compound & space group & system & method & computed direct band gap [eV] & lab value \\
\hline
α-cristobalite GeO$_2$ & P4$_1$2$_1$2 & uniaxial strain ∥ [100]: +1% & DFT-r2SCAN & 4.066 & unstrained GeO2 (rutile, P42/mnm): optical gap = 5.35 eV (direct-allowed transition) \\
SnZnP$_{14}$ & Pnma & - & r2SCAN0 & 2.740 & band gap = 1.6 eV \\